Calculated properties

PET-OMat-S (machine-learned potential) gives SrCaAl2O6 in P4/mmm (at 9 GPa) a volume of 10 Å^3/atom.

r2SCAN+rVV10 gives Pt in Fm$\bar{3}$m, no. 225 a volume of 15 Å^3/atom. When it is measured, the volume is 15.09 Å³/atom (diffraction).